DFT results

GaP (space group P-6m2) was studied in rev-vdW-DF2, where its incompressibility equals 41 GPa. In experiments on GaP (zincblende, F-43m), the bulk modulus is 88 GPa. Ba2ZrNbO6 (space group P4/mmm) was studied in SevenNet-l3i5 (machine-learned potential), where its incompressibility equals 150 GPa. Sb2S3 (space group R-3m) was studied in PET-OMat-S+D3(BJ) (machine-learned potential), where its incompressibility equals 39 GPa. In experiments on Sb2S3 (Pnma), the bulk modulus is 27.2 GPa (300 K, synchrotron powder XRD). Within DFT (PBEsol), Pb2SnSe3 (space group P-3m1) is found to have an incompressibility of 56 GPa. Within DFT (PBEsol), Mg3P (space group Pm-3m) is found to have an incompressibility of 53 GPa. α-Ti (space group P63/mmc) was studied in spline MEAM (force field), where its incompressibility equals 113 GPa. Experimentally, it has a bulk modulus of 110 GPa (hcp). Within DFT (PBEsol), Ga2AlSbAs2 (space group P3m1) is found to have an incompressibility of 61 GPa. Within DFT (PBEsol), Mg3SSe2 (space group I-4m2) is found to have an incompressibility of 51 GPa. TiMoAl6 (space group C2/m) was studied in PET-OMat-S (machine-learned potential), where its incompressibility equals 121 GPa. Within SevenNet-l3i5 (machine-learned potential), Cu3InAlO6 (space group R3m) is found to have an incompressibility of 150 GPa. YAg3B (space group Pm-3m) (on the lattice of YRh3B) was studied in DFT (PBEsol), where its incompressibility equals 259 GPa. Within PET-MAD-S 1.6 (machine-learned potential), ordered Ga0.5Al0.5Sb (space group P-4m2) is found to have an incompressibility of 50 GPa. Within MACE-MPA-0+D3(BJ) (machine-learned potential), HgTe (space group P3221) is found to have an incompressibility of 32 GPa. Experiment gives HgTe (zincblende, F-43m) a bulk modulus of 42.3 GPa. ordered Cd0.2Zn0.8S (space group I-4m2) was studied in Stillinger-Weber (force field), where its incompressibility equals 75 GPa. B2NP (space group P-6m2) was studied in MACE-MPA-0+D3(BJ) (machine-learned potential), where its incompressibility equals 132 GPa. Within GFN1-xTB (tight binding), face-centered cubic Ru (at 4 GPa) is found to have an incompressibility of 238 GPa. In experiments on Ru (P63/mmc) at ambient pressure, the bulk modulus is 320.8 GPa (298 K, isothermal).